According to PBE+D3(BJ), a 2D sheet of tantalum diselenide (P6$_3$/mmc, #194) (N = 3 layers) has a workfunction of 5.41 eV. In experiments on TaSe2 (P63/mmc), the work function is 5.5 eV (film, 4 layers, in-situ ultraviolet photoemission).
According to DFT-r2SCAN, a substitutional Pb impurity at the Ga site in Hf$_2$GaSb$_3$ (P-4m2, #115) (1 out of 4) has a mean density of states in a window of roughly ±0.4 eV centred on E$_F$ of 0.348 states/eV per atom.
At the PET-MAD-S 1.6 (machine-learned potential) level, ZrTaN$_2$ (C2/m, #12) shows a compression modulus of 236 GPa.
According to DFT-PBE, cuprostibite (dicopper antimonide) has a mean density of states in a window of roughly ±0.2 eV centred on E$_F$ of 0.316 states/eV per atom.
At the HSEsol level, ordered Mg$_{0.5}$Zn$_{0.5}$O (Pmn2$_1$, #31) shows a calculated E$_g$ of 3.38 eV. Experimentally, Mg0.5Zn0.5O (alloy) has a band gap of 4.5 eV (film).
According to DFT-HSE06, a substitutional Fe impurity at the Mo site in ordered W$_{0.5}$Mo$_{0.5}$S$_2$ (P-6m2, #187) (1 out of 4) (remark: doubtful) has a net spin magnetization integrated over the cell of 2 μ_B.
According to SCAN, SrEuTi$_2$O$_6$ (Fm-3m, #225) has an atomic volume of 11.9 Å3/atom.
According to rev-vdW-DF2, a 2D sheet of CdPSe$_3$ (R-3, #148) (1-layer) has a calculated E$_g$ of 1.29 eV. Experiment gives bulk CdPSe3 (rhombohedral, R-3) a band gap of 2.28 eV.
At the PET-OMat-S (machine-learned potential) level, a neutral C vacancy in ScNbInC (P-6m2) (32-atom cell, from the pure elements) shows a ΔE$_f$ of 2.59 eV.
At the DFT-PBEsol level, a neutral vacant Zn site in BaZnAsF (P4/nmm, #129) (32-atom supercell) (remark: doubtful: the moment doesn't fit the electron count, so bands are partly filled on this k-mesh) shows a net spin magnetization integrated over the cell of 0.667 μ_B and a maximum local spin moment of 0.068 μ_B.
According to DFT-PBEsol, the (001) surface of palladium (7.7 Å thick layer) has a calculated E$_g$ of 0.00 eV. When bulk Pd (Fm-3m) is measured, the band gap is 0 eV (a metal, no gap).
According to PBE+D3(BJ), SnGe$_5$ (Imm2, #44) (remark: doubtful: it includes the strain energy of another functional's geometry) has an E$_{form}$ of 0.03 eV per atom.
At the SevenNet-l3i5 (machine-learned potential) level, TaMoN$_2$ (P-3m1, #164) shows an atomic volume of 10.9 Å3/atom.
According to DFT-r2SCAN, a neutral H interstitial in D022 VNi3 (I4/mmm) (36-atom cell, Ni-rich) has a ΔE$_f$ of 0.16 eV.
At the DFT-PBEsol level, the (0001) surface of rhombohedral antimony (18.4 Å thick layer) (remark: doubtful: the k-mesh, or the interpolation on it, may be too coarse) shows a workfunction of 4.30 eV. In experiments on Sb (rhombohedral, R-3m), the work function is 4.6 eV.
At the WC level, a neutral P-on-Sb antisite in Al6PAs4Sb (P3m1) (48-atom cell, from the pure elements) (remark: doubtful: it includes the strain energy of another functional's geometry) shows a ΔE$_f$ of -0.95 eV.
According to DFT (LDA), a neutral vacant Nb site in niobium diselenide (P6$_3$/mmc, #194) (24-atom supercell) has a mean density of states in a window of roughly ±0.4 eV centred on E$_F$ of 0.596 states/eV per atom.
At the DFT-r2SCAN level, HfZr3Se2S6 (C2) shows an E$_{form}$ of -1.63 eV per atom.
According to DFT-PBE, CdZn$_4$S$_4$Te (R3m, #160) has a G$_H$ of 25.29 GPa, an aggregate Young's modulus Y (VRH) of 66.23 GPa, a stiffness matrix element C11 of 92.53 GPa, a stiffness matrix element C12 of 41.80 GPa, a stiffness matrix element C13 of 35.51 GPa and a stiffness matrix element C33 of 112.0 GPa.
At the SevenNet-l3i5 (machine-learned potential) level, neutral Li at an interstitial site in α-PbO2-type titanium dioxide (24-atom supercell, O-rich conditions) shows a ΔE$_f$ of -0.97 eV.
According to PET-OMAD-S (machine-learned potential), a substitutional Sn impurity at the Al site (10-fold site) in RuCuAl$_4$ (R-3m, #166) (1 out of 16) has a ΔE$_{sub}$ of 0.17 eV.
According to RPBE+D3, a sheet of MgSn3O4 (Amm2) (1 layer) (remark: doubtful) has an electron affinity χ of 2.54 eV.
At the PBE0@PBE level, a sheet of orthorhombic GeS (Pnma) (4 layers) shows a calculated smallest valence-to-conduction band gap at the same k-point of 2.590 eV. In the lab, bulk GeS (Pnma) shows a smallest direct gap of 1.6 eV (single crystal, room-temperature absorption).
According to PBE+D3, a neutral native C interstitial in smithsonite (zinc carbonate) (pure-element reservoirs, 40-atom supercell) (remark: doubtful: it includes the strain energy of another functional's geometry) has a ΔE$_f$ of 5.02 eV.
At the DFT-r2SCAN level, a neutral Ta vacancy in TaRe (Cmmm) (32-atom cell) shows a mean density of states in a window of roughly ±0.4 eV centred on E$_F$ of 0.528 states/eV per atom.
According to MACE-MPA-0 (machine-learned potential), HfGeSi$_4$N$_8$ (Pm, #6) has an E$_{form}$ of -0.97 eV per atom.
At the MEAM (force field) level, the (001) surface of Co (Fm-3m) (10.4 Å film) shows a surface energy σ of 2.28 J/m². In the lab, Co (Fm-3m) shows a mean surface energy of 2.282 J/m² (high temperature, near melting point).
At the r2SCAN+rVV10 level, a sheet of InGa2Se2S shows an electron affinity χ of 3.88 eV.
At the DFT (LDA) level, a neutral Zr antisite on the Nb site in Zr$_2$NbMoN$_4$ (Pmm2, #25) (32-atom supercell) shows a mean outward displacement of first-shell atoms from the defect site of 0.034 Å and a largest atomic shift in the host crystal of 0.037 Å.
At the DFT-HSE06 level, a substitutional As impurity at the S site (next to 3 Hf) in HfZrS$_2$Se$_2$ (P3m1, #156) (1 out of 8) shows a calculated largest spacing between adjacent energy levels near the Fermi level of 0.580 eV and a calculated HOMO-LUMO energy gap ΔE$_{HL}$ of 0.000 eV.
At the DFT-HSE06 level, a neutral Te antisite on the Sb site in a sheet of antimony telluride (35-atom supercell) shows a calculated largest spacing between adjacent energy levels near the Fermi level of 0.628 eV, a calculated HOMO-LUMO energy gap ΔE$_{HL}$ of 0.000 eV, a net spin magnetization integrated over the cell of 1 μ_B and a maximum local spin moment of 0.111 μ_B.
At the DFT-PBE level, Si2CGe (R3m) shows a mean density of states in a window of roughly ±0.4 eV centred on E$_F$ of 0.105 states/eV per atom.